Computed values

| compound | space group | system | theory | remark | calculated band gap Eg [eV] | observed |
|---|---|---|---|---|---|---|
| CH4N2O | P2_12_12 | - | rVV10 | - | 4.91 | - |
| Hf2Zr2RuRh3 | Pm | 40% unlike-species pairs, Amm2 ordering | HISS | - | 0.00 | - |
| NpAlGa | P6_3/mmc | - | HSE | - | 0.00 | - |
| CuAlSiO4 | I-4 | - | HSEsol | - | 2.90 | - |
| Pb2HfTiO6 | Fm-3m | - | GW (G0W0@HSE06) | doubtful: the step to a band edge, which was taken from another method's bands, may not hold here | 3.30 | - |
| CdGeTe2 | P4/mmm | - | HSE | - | 0.00 | - |
| Mg2TiO4 | I4/mmm | - | HSE | - | 3.17 | - |
| tetragonal double perovskite Cs2AgAuCl6 | - | - | B3LYP | - | 1.47 | - |
| Ti2PdAg | Fm-3m | - | r2SCAN-L | - | 0.00 | - |
| AsSb | P63/mmc | - | HSE06+D3(BJ) | - | 0.00 | AsSb (R3m): band gap = 0 eV (metallic, no gap) |
| Sc4SiGeS2 | P2/m | - | GGA-PBEsol | - | 0.00 | - |
| SnV2S6 | C2/m | spin-restricted | HSE06+D3(BJ) | - | 0.00 | - |